Calculated properties

Formula & Space group & System & Theory & Remark & net magnetic moment μ [μB per atom] & expt. \\
\hline
FeMn3Zn4 & P4/mmm & +3% biaxial strain in the (001) plane, other dimensions held & PBE & - & 1.39 & - \\
Ba$_{2}$MnNiO$_{6}$ & P4/mmm & - & PBE & - & 0.41 & - \\
CaNiO$_{6}$Si$_{2}$ clinopyroxene & - & uniaxial [001] strain of -1% & r²SCAN & - & 0.20 & - \\
NbSe$_{4}$V & P$\bar{6}$m2 & under biaxial strain of +1.6% in the (0001) plane & r²SCAN & - & 0.16 & - \\
FeIr$_{3}$Sn$_{4}$ & R3 & - & PBE & not the ground state & 0.17 & - \\
Cl$_{3}$CsNi & P6$_{3}$/mmc & uniaxial [0001] strain of -1.2% & vdW-DF-cx & - & 0.40 & - \\
Cl$_{3}$N$_{3}$Ni$_{2}$Sc$_{2}$ & P$\bar{6}$m2 & - & LDA & - & 0.23 & - \\
AlB$_{2}$Fe$_{2}$ MAB phase & - & - & r²SCAN & - & 0.60 & saturation moment per atom = 0.48 μB (2 K, saturation magnetisation) \\
cubic O$_{3}$RuSr & Pm$\bar{3}$m & - & r²SCAN & doubtful & 0.45 & O3RuSr (perovskite): saturation moment per atom = 0.32 μB (approximate, ground state) \\
IrCo2 & P3m1 & -0.5% uniaxial strain along [1-100] & PBE & - & 0.00 & - \\
Co$_{2}$Fe$_{3}$Mn & P$\bar{3}$m1 & - & PBEsol & - & 2.15 & - \\
CdCu$_{2}$O$_{6}$Sn$_{3}$ & P4mm & under biaxial strain of -2.25% in the (001) plane & PBE+D3(BJ) & - & 0.01 & - \\